Q: What does PBEsol give for Ni₂Cu₃ [R3̄m, rhombohedral] (+1% uniaxial strain along [0001]) (remark: doubtful)?
A: The maximum local spin moment is 0.158 μ_B.

Task: estimate the PBEsol result for CeLaCo2Si2 [P4mm] (+1% biaxial strain in the (001) plane, other dimensions held).
Answer: maximum local spin moment 0.466 μ_B, strain energy 2.168 meV/atom and half-trace of the in-plane stress tensor (compression negative) 1.872 GPa

Task: estimate the PBE result for Ba₃Mn₄Hg₆In [Immm, orthorhombic].
Answer: maximum local spin moment 3.820 μ_B

Q: What does PBEsol give for BaMnPAs [I4/mmm, tetragonal]?
A: The maximum local spin moment is 2.814 μ_B.

Q: What does rVV10 give for Mn₅FeSn₂ [Amm2, orthorhombic] (at 15 GPa)?
A: The maximum local spin moment is 1.549 μ_B.

Task: estimate the PBE+U result for MnZn₂Bi₂O₈ [P2₁/c, monoclinic].
Answer: maximum local spin moment 3.250 μ_B

Q: What does PBE give for BaSrFeBiO₆ [F4̄3m, cubic] (at 8 GPa) (remark: not the ground state)?
A: The maximum local spin moment is 2.507 μ_B.

Q: What does PBE give for a two-dimensional (2D) nanosheet of VCrCl₆?
A: The maximum local spin moment is 2.656 μ_B.

Q: What does r2SCAN give for Ca₂TiVO₆ [P1̄, triclinic]?
A: The maximum local spin moment is 0.930 μ_B.

Task: estimate the PBE+U result for LiFe₂Co₃O₈ [R3m, rhombohedral].
Answer: maximum local spin moment 4.250 μ_B

Task: estimate the PBE result for Ca7Fe4Pb13 [P4/m].
Answer: maximum local spin moment 2.280 μ_B

Q: What does WC give for Hf₂TiTaO₈ [P2, monoclinic]?
A: The maximum local spin moment is 0.492 μ_B.

Q: What does PBE give for Lu₄Mn₁₃C₄ [Cmmm, orthorhombic]?
A: The maximum local spin moment is 2.520 μ_B.

Q: What does r2SCAN give for CaMnAsBi [I4/mmm] (+3% biaxial strain in the (001) plane)?
A: The maximum local spin moment is 3.961 μ_B.

Q: What does PBE+U give for LuMn4Cu3O12 [Im-3]?
A: The maximum local spin moment is 3.690 μ_B.

Q: What does HSE06 give for NdSe [Fm-3m] (on the lattice of NdTe)?
A: The maximum local spin moment is 3.180 μ_B.
Measurements on unstrained NdSe (cubic, Fm-3m) find an ordered moment of 1.57 μB (for Nd, 4.2 K).

Q: What does PBE give for MgV₃Sn [R3̄m, rhombohedral]?
A: The maximum local spin moment is 0.000 μ_B.

Task: estimate the r2SCAN result for AgCrS₂ [R3m, rhombohedral] (+1% uniaxial strain along [0001]).
Answer: maximum local spin moment 3.039 μ_B, strain energy 0.739 meV/atom and uniaxial tensile stress (negative in compression) 1.345 GPa
Experimentally, unstrained AgCrS2 (R3m) has an ordered moment of 2.66 μB (for Cr, 1.5 K, neutron powder diffraction).

Q: What does PBE+U give for Zn₂TiMnO₆ [P4/mmm, tetragonal]?
A: The maximum local spin moment is 3.080 μ_B.

Task: estimate the r2SCAN result for LiMnO2 [Pmmn] (+1% biaxial strain in the (010) plane).
Answer: maximum local spin moment 3.611 μ_B, strain energy 1.544 meV/atom and half-trace of the in-plane stress tensor (compression negative) 2.912 GPa
Experiment gives unstrained LiMnO2 (Pmmn) an ordered moment of 3.69 μB (for Mn, 11 K, neutron powder diffraction).

Q: What does LDA+U give for hexagonal Gd₂O₃?
A: The maximum local spin moment is 6.858 μ_B.

Task: estimate the rev-vdW-DF2 result for MnBr2 [C2/m] (at 1 GPa).
Answer: maximum local spin moment 4.356 μ_B
In the lab, MnBr2 (trigonal, P-3m1) at ambient pressure shows an ordered moment of 5 μB (for Mn, 1.35 K).

Q: What does PBEsol give for MnS [I4̄m2, tetragonal] (+2% biaxial strain in the (001) plane)?
A: The maximum local spin moment is 3.789 μ_B, the strain energy is 2.613 meV/atom and the half-trace of the in-plane stress tensor (compression negative) is 1.203 GPa.
In the lab, unstrained MnS (α, Fm-3m) shows an ordered moment of 5 μB (for Mn, low temperature, neutron diffraction).

Task: estimate the PBE result for MnAg₂Sn [Fm3̄m, cubic] (on the lattice of MnRh2Sn).
Answer: maximum local spin moment 3.658 μ_B

Task: estimate the PBE result for Ca₅Cr₂Hg [Ibam, orthorhombic].
Answer: maximum local spin moment 3.540 μ_B

Task: estimate the PBE+U result for Cu₄VO₄ [P1̄, triclinic].
Answer: maximum local spin moment 1.080 μ_B

Q: What does r2SCAN give for Li₄Ni₃WO₈ [R3̄m, rhombohedral]?
A: The maximum local spin moment is 1.630 μ_B.

Task: estimate the HSEsol result for TiNbO₄ [I4̄m2, tetragonal].
Answer: maximum local spin moment 0.614 μ_B

Task: estimate the PBE+U result for Cu2FeSiTe4 [Fmm2] (+1.6% biaxial strain in the (001) plane, other dimensions held).
Answer: maximum local spin moment 3.563 μ_B

Q: What does PBE0 give for perovskite KNiF₃ (+1.5% biaxial strain in the (001) plane) (remark: not the ground state)?
A: The maximum local spin moment is 1.830 μ_B.
Experiment gives unstrained KNiF3 (perovskite, Pm-3m) an ordered moment of 1.9 μB (for Ni, neutron diffraction).

Task: estimate the PBE+U result for RbVO₃ [Pbcm, orthorhombic].
Answer: maximum local spin moment 0.000 μ_B

Q: What does r2SCAN give for FeB₂SnO₆ [P1̄, triclinic]?
A: The maximum local spin moment is 3.680 μ_B.